Computed values

With hybrid DFT (HSE06), we obtain for AuAgCl6 (space group P312) (at 0.5 GPa) a volume of 24.4 Å³ per atom.

Calculations on VCr (space group Imma) with HSE03 yield a volume of 12.0 Å³ per atom.

Calculations on Cl₁₀H₆Pb₄Si₄ (space group P1̄) ([100] axis strained uniaxially by -2.4%) with HSE06+D3(BJ) yield a volume of 24.4 Å³ per atom.

Calculations on Fe₄MnPt (space group Cmmm) with hybrid DFT (HSE06) yield a volume of 13.6 Å³ per atom.

Measurements on FeTeCl7 (P1) at ambient pressure find a volume of 29.35 Å³/atom (diffraction). With PET-OMat-S+D3(BJ) (machine-learned potential), we obtain for FeTeCl7 (space group P1) (at 2 GPa) a volume of 25.0 Å³ per atom.

Calculations on Se₃Ta₂ (space group P2₁/m) ((100) in-plane biaxial strain of +1.5%) with DFT (r2SCAN) yield a volume of 20.8 Å³ per atom.

Calculations on rhombohedral AlBiO₃ (space group R3c) ((112̄0) in-plane biaxial strain of -1%) with hybrid DFT (HSE06) yield a volume of 10.9 Å³ per atom.

Calculations on Ti3V3C4 (space group P3m1) with DFT (r2SCAN) yield a volume of 11.4 Å³ per atom.

Calculations on CaCl₆SbTl (space group P312) with hybrid DFT (HSE06) yield a volume of 33.7 Å³ per atom.

With DFT (r2SCAN), we obtain for Ag₂NiO₂Se₂Sr₂ (space group I4/mmm) a volume of 18.1 Å³ per atom.

With optB88-vdW, we obtain for TaP (tantalum phosphide) (space group Fm3̄m) a volume of 16.3 Å³ per atom.

Calculations on Hf₂MnPt₉ (space group P4/mmm) (ferromagnetically ordered) with DFT-PBEsol yield a volume of 15.4 Å³ per atom.

Calculations on AuIn (space group P4/mmm) with DFT-PBEsol yield a volume of 19.9 Å³ per atom.

With DFT (r2SCAN), we obtain for Mo2TiZr2N5 (space group R3m) a volume of 10.8 Å³ per atom.

In experiments on unstrained Ca2In (Pnma), the volume is 32.53 Å³/atom (diffraction). Calculations on Ca2In (space group Pnma) (-1% biaxial strain in the (001) plane) with DFT (r2SCAN) yield a volume of 31.8 Å³ per atom.

Calculations on Hg₂Se₃Te₂Zn₃ (space group Cm) with DFT-PBEsol yield a volume of 27.0 Å³ per atom.

With vdW-DF3-opt1, we obtain for Rh4NiSi2 (space group R-3m) a volume of 13.3 Å³ per atom.

Experiment gives unstrained Ni3Se4 (C2/m) a volume of 16.79 Å³/atom (diffraction). With PET-OMat-S (machine-learned potential), we obtain for spinel trinickel tetraselenide ((001) in-plane biaxial strain of +1.5%) a volume of 18.0 Å³ per atom.

Calculations on Si3Ge5 (space group R3m) with hybrid DFT (HSE06) yield a volume of 21.7 Å³ per atom.

Calculations on Cr2Co3Cu (space group P4/mmm) with DFT-PBEsol yield a volume of 10.5 Å³ per atom.

Calculations on VFeCoGe (space group P4mm) with MACE-MPA-0 (machine-learned potential) yield a volume of 11.9 Å³ per atom.

With DFT (r2SCAN), we obtain for Co₂RhSc₃ (space group I4/mmm) a volume of 16.0 Å³ per atom.

Calculations on In₄S₂SeTe (space group P1) with HSE06+D3 yield a volume of 30.4 Å³ per atom.

With hybrid DFT (HSE06), we obtain for AlH₆KRu (space group P312) a volume of 11.4 Å³ per atom.

Calculations on CdPb2SnS4 (space group C2/m) with DFT (r2SCAN) yield a volume of 24.5 Å³ per atom.

Calculations on Pb2HgSTe2 (space group I4/mmm) (at 4.5 GPa) with PET-OMat-S (machine-learned potential) yield a volume of 29.1 Å³ per atom.

Calculations on RhCu7 (space group Fm-3m) (-1% biaxial strain in the (001) plane) with PET-MAD-S 1.6 (machine-learned potential) yield a volume of 11.8 Å³ per atom.

Calculations on GaNi₃ (space group I4/mmm) with DFT-PBEsol yield a volume of 11.0 Å³ per atom.

Calculations on CuAlSSe (space group I212121) with hybrid DFT (HSE06) yield a volume of 20.2 Å³ per atom.

Calculations on LiO₄Se (space group P1̄) with DFT-PBEsol yield a volume of 12.5 Å³ per atom.

With PET-OMat-S (machine-learned potential), we obtain for Al₃In₂P₂Sb₃ (space group Cm) a volume of 28.4 Å³ per atom.

With DFT (r2SCAN), we obtain for BiSc₂Te₃Y₂ (space group Cmmm) a volume of 28.1 Å³ per atom.